## FeLi₂F₅ (space group C2/c, #15)
r2SCAN+U results
volume: 10.4 Å³/atom

## AIS (AgInS₂) (space group R3̄m, #166)
HSE results
volume: 20.1 Å³/atom
observed: volume = 19.76 Å³/atom (diffraction)

## MgLaKSb₂ (space group P3m1, #156)
r²SCAN results
volume: 36.2 Å³/atom

## V₁₆Cr₃O₂₀ (space group C2/m, #12)
r2SCAN+U results
volume: 10.4 Å³/atom